Simulation summary

monoclinic La1 O6 Sr2 Ta1 (C2/m), -3% biaxial strain in the (001) plane, other dimensions held by HSE06 -> theoretical band-gap energy 5.14 eV
delafossite silver indium oxide, -3% biaxial strain in the (11-20) plane by r2SCAN (remark: doubtful) -> direction-averaged hole mass mh (harmonic mean) 0.826 m_0
tetragonal Au3 Nb1 Te4 (P-42m) by MACE-MPA-0 (machine-learned potential) -> average volume per atom 30.9 Å^3/atom
Rb2LaBiSe4 (P2/m), at 1 GPa by r2SCAN -> a 7.540 Å, unit cell dimension b 4.360 Å, unit-cell edge length c 8.282 Å, mass density 5.343 g/cm^3, mean nearest-neighbour (NN) spacing 3.090 Å, mean bond length between the Se site and its 3 nearest neighbours 2.994 Å
NaCdPbSb (F-43m) by RPA@r²SCAN -> formation enthalpy -0.11 eV atom⁻¹
Gd2S3-type yttrium oxide by PBEsol (remark: doubtful) -> direction-averaged hole mass mh (harmonic mean) 1.266 m_0
monoclinic Ag1 Se1 Te1 Y1 (P2/m) by SCAN+rVV10 -> direction-averaged hole mass mh (harmonic mean) 0.223 m_0
rhombohedral P1 Pt1 (R-3m), -1.5% biaxial strain in the (0001) plane by SCAN -> average DOS within approximately ±0.2 eV of the Fermi level 0.533 states/eV per atom, average band velocity magnitude at EF 5.905 10⁵ m/s
monoclinic ordered Hf1.5Zr2.5C2SO (Pm) by SCAN+rVV10 (remark: doubtful: it includes the strain energy of another functional's geometry) -> formation enthalpy -1.75 eV atom⁻¹
rhombohedral Cd5 S6 Se1 Zn2 (R3m) by PET-OMAD-S (machine-learned potential) (remark: without LO-TO splitting) -> ω_max(Γ) 325 cm⁻¹
Ti2TaRh (Ama2) by PBEsol -> average DOS within approximately ±0.2 eV of the Fermi level 1.078 states/eV per atom
rhombohedral niobium gallium carbide (Nb2GaC) (R-3m), on the lattice of V2GaC by HSE06 -> average DOS within approximately ±0.2 eV of the Fermi level 0.283 states/eV per atom, average band velocity magnitude at EF 7.296 10⁵ m/s
Sb2In2Se3Te3 (R3m) by HSE06+D3(BJ) (remark: doubtful) -> theoretical lowest direct band-gap energy E_dir 0.542 eV
tetragonal yttrium tantalate (YTaO4) (P-4m2) by r2SCAN -> average volume per atom 11.4 Å^3/atom [experiment: YTaO4 (P2/c): volume 12.25 Å³/atom (diffraction)]
cubic H6 Ni1 Rb3 (Fm-3m) by mBEEF -> average volume per atom 17.0 Å^3/atom
triclinic Bi1 La1 Na2 S4 (P-1), -1% uniaxial strain along [001] by MACE-MPA-0 (machine-learned potential) -> E_strain 0.366 meV atom⁻¹, uniaxial stress (tension positive) -0.476 GPa
cubic uranium arsenide (UAs) (Pm-3m) by PBEsol -> a 3.448 Å, mass density 12.68 g/cm^3, mean nearest-neighbour (NN) spacing 2.986 Å, smallest separation between any uranium atom and another atom 2.986 Å [experiment: UAs (NaCl type, Fm-3m): density 10.81 g/cm³]
monoclinic C1 Cl3 F3 Ge1 (C2/m), on the lattice of CCl3F3Si by LDA -> CBM effective mass 3.02 m_0
monoclinic ordered TiTe1.25S0.75 (Cm), on the lattice of Hf4Te5S3 by r²SCAN+D3(BJ) (remark: doubtful: the average over energy may be far from the value at the Fermi level itself, and can even change the other way) -> average DOS within approximately ±0.4 eV of the Fermi level 0.412 states/eV per atom
AuSnSb (P213) by r2SCAN -> formation enthalpy -0.11 eV atom⁻¹
trigonal Pb3 S4 Se2 Sn3 (P3m1), -3% uniaxial strain along [11-20], other dimensions held by PBEsol -> theoretical band-gap energy 0.00 eV
CdCl3 (C2) by PET-OMAD-S (machine-learned potential) -> average volume per atom 31.2 Å^3/atom
tetragonal Al1 Hg2 Li1 Se4 (I-4) by HSE12+SOC -> theoretical lowest direct band-gap energy E_dir 2.015 eV, direction-averaged hole mass mh (harmonic mean) 0.371 m_0, modulus of rigidity (Hill average) 18.98 GPa, E_VRH 50.09 GPa, C11 62.24 GPa, C12 39.93 GPa
BaHTeI (P63mc) by PBEsol (remark: without LO-TO splitting) -> ω_max(Γ) 2061 cm⁻¹